Simulation summary

Q: What does hybrid DFT (HSE06) give for CdI2-type manganese(II) iodide (on the r2SCAN+U+rVV10 structure)?
A: The theoretical direct gap Eg^dir is 3.52 eV.
When MnI2 (P-3m1) is measured, the band gap is 4.4 eV (film, 1 layer, scanning tunnelling microscopy and spectroscopy).